We ran r2SCAN+rVV10 on In2SeS (space group R3m) and found that its electron band mass is 0.15 mₑ.
We ran DFT-LDA on Na2InGa intermetallic (space group F-43m) and found that its N(E) within ~0.2 eV of EF is 0.228 states/eV per atom and its mean carrier speed at the Fermi energy is 7.500 10⁵ m/s.
When argutite (GeO2) is calculated with PET-OMAD-S (machine-learned potential), the C44 is 145.6 GPa, the ν_VRH is 0.262, the longitudinal sound speed in the polycrystalline material is 8.061 km s⁻¹, the aggregate shear-wave velocity VS is 4.577 km s⁻¹ and the ΘD (elastic) is 717.4 K. As measured, it has a C44 of 161.5 GPa (single crystal, ultrasonics), a Poisson's ratio of 0.26 (tetragonal, isotropic average), a longitudinal speed of sound of 8.56 km/s (rutile, 293 K, Hill average of single-crystal elastic constants, ultrasonic pulse), a transverse speed of sound of 4.9 km/s (rutile, 298 K) and a Debye temperature of 773.3 K (rutile, 293 K, from elastic constants, Hill average of single-crystal elastic constants, ultrasonic pulse).
When B1 InAs is calculated with PBE+D3(BJ), the C44 is 15.99 GPa, the ν_VRH is 0.320, the longitudinal sound speed in the polycrystalline material is 3.962 km s⁻¹, the aggregate shear-wave velocity VS is 2.037 km s⁻¹ and the ΘD (elastic) is 239.1 K. As measured, InAs (F-43m) has a Poisson's ratio of 0.28 (polycrystal), a longitudinal speed of sound of 4.2 km/s, a transverse speed of sound of 2.35 km/s and a Debye temperature of 249 K (bulk value).
When CsBMo2O8 (space group P-3m1) is calculated with DFT (r2SCAN) (remark: doubtful: it includes the strain energy of another functional's geometry), the ΔEf is -1.98 eV/atom.
We ran revTPSS on CaVAsO6 (space group Cm) (remark: doubtful: it includes the strain energy of another functional's geometry) and found that its ΔEf is -2.06 eV/atom.
We ran revTPSS on the tantalum hafnium carbide TaHfC2 (space group P-6m2) (remark: doubtful: it includes the strain energy of another functional's geometry) and found that its ΔEf is -0.33 eV/atom.
We ran GW (G₀W₀@PBE) on InGa3O6 (space group R3) (-2.4% biaxial strain in the (0001) plane) and found that its computed energy gap is 4.07 eV. Experiment gives (In0.25Ga0.75)2O3 (alloy) a band gap of 4.55 eV (film).